[r2SCAN+rVV10] InTe (indium(II) telluride), 2D slab: calculated band gap = 1.58 eV
[HSEsol] orthorhombic ordered Sr0.5Ca0.5RuO3 (space group Imm2): calculated band gap = 0.00 eV
[HSE06@PBE] monoclinic ordered Mg0.25Cd0.5Zn0.25O (space group Pm), biaxially strained by -1.6% in the (100) plane: calculated band gap = 1.96 eV
[PBE0@PBE] cubic Cl6TeTl2 (space group Fm-3m): calculated band gap = 3.69 eV
[PBE0] Sb2SSeTe (space group R3m), -2.25% biaxial strain in the (0001) plane, other dimensions held (remark: doubtful: the step to a band edge, which was taken from another method's bands, may not hold here): calculated band gap = 0.73 eV
[LAK] rhombohedral CGe2Si7 (space group R3m): calculated band gap = 0.00 eV
[HSE06@PBE] 1T-SSeSn, biaxially strained by +1.6% in the (0001) plane: calculated band gap = 1.30 eV; vs measured: SSeSn (alloy, P-3m1): band gap 1.59 eV (nanostructure, diffuse reflectance)
[HSE06@PBE] Nb2O5 (space group Pbam): calculated band gap = 4.48 eV; vs measured: Nb2O5 (phase not stated): band gap 3.4 eV (n-type)
[DFT-LDA] rhombohedral Li2O6SeZr (space group R-3), constrained to the Li2ZrTeO6 lattice: calculated band gap = 1.81 eV
[HSE06@PBE] trigonal CsF6RbZr (space group P-3m1), -0.75% uniaxial strain parallel to [1-100]: calculated band gap = 9.55 eV
[r2SCAN meta-GGA] GdPd3 (space group Pm-3m), +1.6% biaxial strain in the (110) plane: calculated band gap = 0.00 eV
[TASK] cubic HfO6PbSnTi (space group F-43m), pressurized to 9 GPa: calculated band gap = 2.88 eV